Compound  Space group  expt.  Functional  Cell volume per atom [Å³ per atom]
NiAs-type MoN  -  MoN (P63mc): volume = 10.01 Å³/atom (diffraction)  SevenNet-0 (machine-learned potential)  10.2
Ga5P2As3  I-4m2  -  GFN1-xTB (tight binding)  23.4